low-temperature argyrodite Ag₈Se₆Sn by optB88-vdW (remark: it relaxed far from the starting structure) → volume per atom 24 Å3/atom; vs expt.: volume = 22.80 Å³/atom (diffraction)